Computed values

Crystal & Symmetry & Case & Method & Remark & Result & experiment \\
\hline
MgCdZnO3 & Cmc2_1, No. 36 & substitutional nitrogen on the oxygen site (next to 1 Cd, 1 Mg and 2 Zn), 16.7% N & DFT-r2SCAN & - & net spin magnetisation per cell 1 Bohr magnetons; largest on-site spin moment 0.295 Bohr magnetons & - \\
InGaSSe & P6_3mc, No. 186 & sheet, 2 layers & r2SCAN+D3(BJ) & doubtful & electron affinity 4.45 eV & - \\
HfZr3Se8 & P-3m1, No. 164 & sheet, 3 layers & rev-vdW-DF2 & - & calculated E_gap 0.26 eV & - \\
C15 ZrMo2 & Fd-3m, No. 227 & substitutional hafnium on the zirconium site, 1 in 8 & DFT (LDA) & - & electronic density of states near the Fermi level (within about 0.4 eV) 0.643 states/eV per atom & - \\
GaAlO3 & R-3 & (0001) surface, 13.4 Å film & HSE06@PBE & - & calculated Eg^dir 5.272 eV & GaAlO3 (alloy, R-3c): band gap = 6.45 eV (film, XPS energy-loss onset) \\
CdO & Fm-3m & neutral O vacancy, 32-atom cell, O-rich & PBEsol+D3 & - & energy of formation 3.08 eV & - \\
Al3Sn & I4/mmm & (100) surface, 6.4 Å film & DFT-PBE & - & electronic density of states near the Fermi level (within about 0.2 eV) 0.440 states/eV per atom & - \\
In5Al3Te8 & C2, No. 5 & - & DFT-r2SCAN & - & formation energy from the elements -0.37 eV atom⁻¹ & - \\
TaAl12 & Im-3 & - & DFT-PBE & without LO-TO splitting & highest phonon wavenumber at q = 0 (without LO–TO splitting) 326 cm-1 & - \\
GaAl2F9 & Cmmm, No. 65 & substitutional chlorine on the fluorine site (site 4 of 4), 1 in 18 & LDA (VWN) & - & calculated widest DOS gap near the Fermi level EF 4.155 eV; calculated HOMO-LUMO gap 4.155 eV & - \\
SbAs7 & Pm, No. 6 & neutral arsenic vacancy defect (site 4 of 7), 64-atom cell & PBE+D3(BJ) & doubtful & electronic density of states near the Fermi level (within about 0.4 eV) 0.189 states/eV per atom & - \\
VAlBi(0001) surface & P3_112, No. 151 & 7.2 Å film & DFT-PBE & - & γ_surf 0.71 J/m2 & - \\